Q: What does PET-MAD-S 1.6 (machine-learned potential) give for HgCaRb₂F₆ [Fm3̄m, cubic]?
A: The mean atomic volume is 18 A^3/atom.

Q: What does TPSS give for CsCdSb [P63mc]?
A: The mean atomic volume is 46 A^3/atom.

Task: estimate the rev-vdW-DF2 result for As₄Te₃S₃ [Cm, monoclinic] (+1.2% (001) biaxial strain).
Answer: theoretical min. direct gap 0.696 eV

Task: estimate the LAK result for Sr2Cu2SnGe3 [Amm2].
Answer: N(E) within ~0.2 eV of EF 0.324 states/eV per atom

Task: estimate the MACE-MPA-0 (machine-learned potential) result for Ba2CoCuN2 [Pmmm].
Answer: heat of formation -0.3 eV atom⁻¹

Q: What does GGA-PBEsol give for PbCoRuO₆ [P3̄1c, trigonal]?
A: The mean atomic volume is 12 A^3/atom.

Q: What does MACE-MPA-0 (machine-learned potential) give for Co3Pt2Al3 [R-3m] (remark: without LO-TO splitting)?
A: The maximum zone-center phonon frequency (no LO-TO splitting) is 370 1/cm.

Task: estimate the GGA-PBEsol result for Ti₂V₂O₇ [Fd3̄m, cubic].
Answer: heat of formation -2.5 eV atom⁻¹

Task: estimate the GGA-PBEsol result for CuAl2-type Sn₂Fe (-0.8% (001) biaxial strain).
Answer: lattice parameter along the a axis 6.382 Å, cell length c 5.275 Å, calculated density 9.064 g cm⁻³, average nearest-neighbor distance ⟨dNN⟩ 2.699 Å, shortest Sn–neighbor distance in the first coordination shell 2.729 Å and longest Sn–neighbour distance in the first coordination sphere 3.379 Å
As measured, unstrained Sn2Fe (C16 type, I4/mcm) has a = 6.53, c = 5.32 Å.

Q: What does PBEsol+SOC give for PmPo [Fm3̄m, cubic]?
A: The N(E) within ~0.2 eV of EF is 0.620 states/eV per atom.

Task: estimate the MACE-MPA-0 (machine-learned potential) result for BaBiS3 [P-1].
Answer: frequency of the lowest Γ-point optical mode (negative values denote imaginary frequencies) -108.1 1/cm

Q: What does HSE06 give for Cu2CdSiS2Se2 [C2] (+1.5% shear strain between [100] and [010])?
A: The theoretical VBM–CBM gap is 1.9 eV.

Task: estimate the optB88-vdW result for TiZrSe2Te2 [C2/m].
Answer: theoretical VBM–CBM gap 0.0 eV

Task: estimate the r²SCAN result for CoIrZr₆ [I4/mmm, tetragonal] (constrained to the Ti₆IrCo lattice).
Answer: N(E) within ~0.2 eV of EF 0.782 states/eV per atom

Task: estimate the GGA-PBEsol result for FeMn [Cmme, orthorhombic].
Answer: calculated density 8.612 g cm⁻³, average nearest-neighbor distance ⟨dNN⟩ 2.379 Å, lattice parameter along the a axis 2.747 Å, lattice parameter b 3.923 Å, cell length c 7.929 Å and ⟨dNN⟩ (Mn site, 8-fold coordination) 2.395 Å

Q: What does vdW-DF3-opt1 give for Pd₂LiCs₃H₄ [Amm2, orthorhombic]?
A: The heat of formation is -0.2 eV atom⁻¹.

Task: estimate the HSE06 result for TiMoFe2As4 [Pm].
Answer: total magnetic moment per atom 0.8 μ_B/atom

Q: What does GGA-PBEsol give for MnCaAsH [P4/nmm, tetragonal] (remark: without LO-TO splitting)?
A: The maximum zone-center phonon frequency (no LO-TO splitting) is 1026 1/cm.

Q: What does MS-B86bl give for Sn₄CuAuPd₄ [Pm, monoclinic] (remark: doubtful: it includes the strain energy of another functional's geometry)?
A: The heat of formation is -0.4 eV atom⁻¹.

Q: What does TM give for OsRbCsO₄ [C2, monoclinic]?
A: The theoretical VBM–CBM gap is 1.6 eV.

Task: estimate the GGA-PBEsol result for Sn3Pb4Si3 [Imm2].
Answer: heat of formation 0.3 eV atom⁻¹

Task: estimate the DD-RSH-CAM result for MgK₂Br₂Cl₂ [I4/mmm, tetragonal].
Answer: theoretical VBM–CBM gap 7.6 eV

Task: estimate the r²SCAN result for Al₄Nb₃ [Immm, orthorhombic].
Answer: mean atomic volume 16 A^3/atom

Q: What does r²SCAN give for PtCo₄V₂GeSi₄ [I4mm, tetragonal]?
A: The mean atomic volume is 12 A^3/atom.

Task: estimate the r²SCAN result for TiMnPtAl [F-43m].
Answer: lattice parameter along the a axis 6.017 Å, calculated density 9.907 g cm⁻³ and average nearest-neighbor distance ⟨dNN⟩ 2.605 Å

Task: estimate the HSE06 result for InV₃ [P4/mmm, tetragonal].
Answer: N(E) within ~0.2 eV of EF 0.442 states/eV per atom, mean Fermi velocity ⟨vF⟩ 2.854 10⁵ m/s, Voigt–Reuss–Hill shear modulus 75.30 GPa, Young's modulus E in the Hill approximation 194.8 GPa, C11 284.3 GPa and C12 96.59 GPa

Task: estimate the MACE-MPA-0 (machine-learned potential) result for Ni₄Pt₄RuFe [P4mm, tetragonal] (+1.5% (110) biaxial strain).
Answer: mean atomic volume 14 A^3/atom

Task: estimate the GGA-PBEsol result for MoZrCN [R3m, rhombohedral] (under an applied pressure of 12 GPa).
Answer: mean atomic volume 11 A^3/atom

Task: estimate the r²SCAN result for Al₅CoNi₄ [P4/mmm, tetragonal].
Answer: heat of formation -0.7 eV atom⁻¹

Q: What does SOGGA give for PuS [P6₃/mmc, hexagonal] (starting from the NiAs-type structure)?
A: The mean atomic volume is 21 A^3/atom.
Experiment gives PuS (Fm-3m) a volume of 21.21 Å³/atom (diffraction).

Q: What does r²SCAN give for Sn₂AuCuCa [Cm, monoclinic]?
A: The mean atomic volume is 23 A^3/atom.

Task: estimate the LDA result for BaCuSO [Pmmm] (+0.75% uniaxial strain along [001]).
Answer: N(E) within ~0.2 eV of EF 0.433 states/eV per atom and mean Fermi velocity ⟨vF⟩ 4.208 10⁵ m/s